{"compound": "orthorhombic CaLiAs", "space_group": "Pnma, #62", "method": "hybrid DFT (HSE06)", "computed band gap [eV]": 1.81}
{"compound": "monoclinic PdNi3Si4", "space_group": "Pm, #6", "method": "DFT (r2SCAN)", "computed band gap [eV]": 0.00}
{"compound": "tetragonal Zn3Ho2Ca", "space_group": "P4/mmm, #123", "method": "DFT (r2SCAN)", "remark": "4f levels left out", "computed band gap [eV]": 0.00}
{"compound": "monoclinic TaFeSr2O6", "space_group": "P21/c, #14", "experiment": "TaFeSr2O6 (alloy, Pnma): band gap = 2.08 eV (nanostructure, diffuse reflectance)", "method": "hybrid DFT (HSE06)", "computed band gap [eV]": 3.65}
{"compound": "cubic perovskite SnBaO3", "experiment": "band gap = 2.99 eV (cubic perovskite, single crystal, 297 K, indirect, optical transmission)", "method": "r²SCAN0", "computed band gap [eV]": 4.06}
{"compound": "orthorhombic RuSc3Si3", "space_group": "Pnma, #62", "method": "DFT (r2SCAN)", "computed band gap [eV]": 0.00}
{"compound": "rhombohedral IrMg3O6", "space_group": "R-3, #148", "method": "hybrid DFT (HSE06)", "computed band gap [eV]": 1.94}
{"compound": "ErTaO4", "space_group": "C2/c", "method": "hybrid DFT (HSE06)", "remark": "4f levels left out", "computed band gap [eV]": 5.75}
{"compound": "rhombohedral LuScB2O6", "space_group": "R-3, #148", "method": "DFT (r2SCAN)", "computed band gap [eV]": 5.03}
{"compound": "monoclinic Y2CaSe2S2", "space_group": "P2/m, #10", "method": "r²SCAN+rVV10", "computed band gap [eV]": 1.81}
{"compound": "triclinic W3TeO12", "space_group": "P1, #1", "method": "DFT (r2SCAN)", "computed band gap [eV]": 2.34}
{"compound": "LaMoO3", "space_group": "Pnma", "method": "r²SCAN+U", "computed band gap [eV]": 2.99}